AlAs2Ga3P2 (space group Cm)
functional: r²SCAN
formation energy: -0.5 eV per atom

BeCdO4Si (space group I-4)
functional: GGA-PBEsol
remark: without LO-TO splitting
highest zone-center phonon frequency: 904 cm⁻¹

GePdTi (space group Pnma)
functional: GGA-PBEsol
volume: 15 Å³ per atom
measured: GePdTi (P-62m): volume 15.52 Å³/atom (293 K, diffraction)

Bi2NiSc (space group P4/nmm)
functional: PET-OMat-S (machine-learned potential)
formation energy: -0.3 eV per atom